Computed values

Formula, Symmetry, System, Method, Remark, Formation energy [eV per atom], experiment
θ-TaN, -, -, MACE-MPA-0 (machine-learned potential), -, -1.10, "TaN (hexagonal): formation enthalpy = -251 kJ/mol, or -1.3 eV/atom (298 K)"
ordered MoS₀.₅Se₁.₅, P3m1, -, DFT-LDA, -, -0.81, -
ScTaNi₂Ga₂, Pmc2₁, -, GGA-PBEsol, -, -0.50, -
Mg4SSe3, Pm, -, DFT-LDA, doubtful: it includes the strain energy of another functional's geometry, -1.30, -
FeCoPd₂B₂, Fmm2, -, GGA-PBEsol, -, -0.07, -
PbSnSTe, Pmm2, -, PET-OMAD-S (machine-learned potential), -, -0.35, -
TaMo3Se8, Imm2, -, GGA-PBE, doubtful: it includes the strain energy of another functional's geometry, -0.68, -
Pb₂HfSnO₆, P4/mmm, -, DFT-LDA, -, -2.31, -
MoSTe, F4̄3m, -, GGA-PBE, -, -0.53, -
Pb₂CdSSe₂, Immm, -, MACE-MPA-0 (machine-learned potential), -, -0.53, -
Mn3NiN, P-4m2, -, GGA-PBE, doubtful, -0.18, -
CaZnPt₂F₁₂, P1̄, -, r²SCAN, doubtful: it includes the strain energy of another functional's geometry, -2.25, -
PdNi₃GeSi, Pmma, -, WC, doubtful: it includes the strain energy of another functional's geometry, -0.41, -
Zn6SeTe5, P-3m1, -, PBEsol+D3, doubtful: it includes the strain energy of another functional's geometry, -0.20, -
GaAlNAs, R3m, -, TPSS, doubtful: it includes the strain energy of another functional's geometry, -0.25, -
Cs4SnTeS3, Cc, -, MACE-MPA-0 (machine-learned potential), -, -0.95, -
TiSnNbS₆, Cm, -, PBE+D3(BJ), -, -0.98, -
ordered In₀.₅Ga₀.₅N, P3m1, -, PET-OMAD-S (machine-learned potential), -, -0.24, -
Ru₃Al₂, P6̄m2, -, DFT-LDA, -, -0.04, -
YAlN₂, P3m1, -, GGA-PBE, doubtful: it includes the strain energy of another functional's geometry, -1.22, -
Mg2PbP2, P-4m2, -, DFT-LDA, -, -0.26, -
W₂Ge₃C₅, I4̄m2, -, SCAN, doubtful: it includes the strain energy of another functional's geometry, 0.62, -
SrCaSn2O6, Pmma, Pmma order with 33% unlike pairs, DFT-LDA, -, -2.63, -
AuNiSn₂, P3̄1m, -, DFT-LDA, doubtful: it includes the strain energy of another functional's geometry, -0.22, -
In8Te3Se3S2, P3m1, -, MACE-MPA-0 (machine-learned potential), doubtful: it includes the strain energy of another functional's geometry, -0.42, -
TiWRuAl₂, I4mm, -, LAK, doubtful: it includes the strain energy of another functional's geometry, -0.38, -
NiPtAgAl, F4̄3m, -, PET-OMat-S (machine-learned potential), -, -0.34, -
ordered GeS₀.₅Se₀.₅, R3̄m, -, optB88-vdW, -, -0.36, -
HfTaSi, Ima2, -, LAK, doubtful: it includes the strain energy of another functional's geometry, -0.64, -
Cu₂Se, Cmcm, -, revPBE, doubtful: it includes the strain energy of another functional's geometry, -0.02, "Cu2Se (P21/c): formation enthalpy = -65.7 kJ/mol (powder, 298.15 K, EMF)"
HfCo₆Ge₃Si₃, P6̄m2, -, MS2, doubtful: it includes the strain energy of another functional's geometry, -0.45, -
LuGaPAs, Pmm2, -, PET-MAD-S 1.6 (machine-learned potential), -, -0.69, -